Computed values

formula & space group & method & result & experimental value \\
\hline
tetragonal InAg2BO4 & No. 82 & DFT-HSE06 & theoretical direct band gap 1.76 eV & - \\
Cs2HgZn2SiTe6 & C2/c & DFT-HSE06 & theoretical direct band gap 1.61 eV & - \\
rhombohedral ScYLi2C2 & No. 160 & HSEsol & theoretical direct band gap 1.51 eV; density 3.52 g/cm^3; E_hull (compound itself excluded from the hull) 80 meV atom⁻¹ & - \\
Au3BS3 & P-3m1 & DFT-HSE06 & theoretical direct band gap 1.62 eV & - \\
rhombohedral InSc3S6 & No. 146 & DFT-HSE06 & theoretical direct band gap 2.85 eV; density 3.43 g/cm^3; E_hull (compound itself excluded from the hull) 49 meV atom⁻¹ & - \\
λ-Ta2O5 & - & r²SCANh & theoretical direct band gap 3.55 eV; bandgap calculated with spin–orbit coupling (SOC) 3.52 eV; density 8.57 g/cm^3; E_hull (compound itself excluded from the hull) 20 meV atom⁻¹ & Ta2O5 (Amm2): band gap = 4.0 eV (powder, diffuse reflectance); Ta2O5 (phase not stated): band gap = 4.1 eV (approximate value); Ta2O5 (β (orthorhombic)): density = 8.18 g/cm³ (296 K) \\
triclinic Na2SbBr5 & No. 2 & r²SCAN+rVV10 & theoretical direct band gap 2.00 eV & - \\
tetragonal Ga2AgP5 & No. 121 & HSE06+D3 & theoretical direct band gap 1.62 eV; bandgap calculated with spin–orbit coupling (SOC) 1.62 eV; density 4.37 g/cm^3; E_hull (compound itself excluded from the hull) 87 meV atom⁻¹ & - \\
tetragonal BiCa4SrLiS2F10 & No. 107 & r²SCAN+rVV10 & theoretical direct band gap 1.12 eV & - \\
rhombohedral GaMgTeIBr & No. 160 & r²SCAN+rVV10 & theoretical direct band gap 2.29 eV & - \\
tetragonal Be5Ag2S6 & No. 115 & DFT-HSE06 & theoretical direct band gap 2.50 eV; density 3.85 g/cm^3 & - \\
triclinic Ga2Hg3Ag2S2Cl6 & No. 2 & HSEsol & theoretical direct band gap 3.25 eV; bandgap calculated with spin–orbit coupling (SOC) 3.14 eV; density 5.04 g/cm^3; E_hull (compound itself excluded from the hull) 28 meV atom⁻¹ & - \\
orthorhombic Be2B2O5 & No. 36 & DFT-HSE06 & theoretical direct band gap 9.74 eV & - \\
orthorhombic BiY2Ca7LiS4F16 & No. 63 & DFT-HSE06 & theoretical direct band gap 1.05 eV & - \\
monoclinic AlBO3 & No. 15 & DFT-HSE06 & theoretical direct band gap 8.53 eV & - \\
monoclinic Sn2PbGeTe4 & No. 8 & DFT-HSE06 & theoretical direct band gap 0.23 eV & - \\
α-GaAgO2 & No. 166 & DFT-HSE06 & theoretical direct band gap 3.45 eV; bandgap calculated with spin–orbit coupling (SOC) 2.02 eV & band gap = 2.38 eV (α, delafossite); GaAgO2 (β, cristobalite structure, Pna21): band gap = 2.18 eV \\
GaRh3S6 & P21 & DFT-HSE06 & theoretical direct band gap 1.49 eV; density 5.95 g/cm^3; E_hull (compound itself excluded from the hull) 70 meV atom⁻¹ & - \\
orthorhombic InBa3AsP2 & No. 64 & DFT-HSE06 & theoretical direct band gap 1.25 eV & - \\
monoclinic BiPb2TlCs4O6 & No. 4 & DFT-HSE06 & theoretical direct band gap 2.15 eV; bandgap calculated with spin–orbit coupling (SOC) 1.63 eV; density 6.12 g/cm^3; E_hull (compound itself excluded from the hull) 9 meV atom⁻¹ & - \\
tetragonal Be4Mg2CO4 & No. 139 & DFT-HSE06 & theoretical direct band gap 3.37 eV & - \\
monoclinic SnZnCs2Te4 & No. 15 & DFT-HSE06 & theoretical direct band gap 1.33 eV & - \\
trigonal V2B3N2F7 & No. 149 & r²SCAN+U+rVV10 & theoretical direct band gap 2.68 eV & - \\
orthorhombic TiZn2O4 & No. 74 & r²SCANh & theoretical direct band gap 3.05 eV; density 5.37 g/cm^3; E_hull (compound itself excluded from the hull) 30 meV atom⁻¹ & TiZn2O4 (cubic inverse spinel, Fd-3m): optical gap = 3.56 eV (direct Tauc plot, phase assigned within multiphase powder, diffuse reflectance Tauc plot); TiZn2O4 (spinel, Fd-3m): density = 5.33 g/cm³ (X-ray density) \\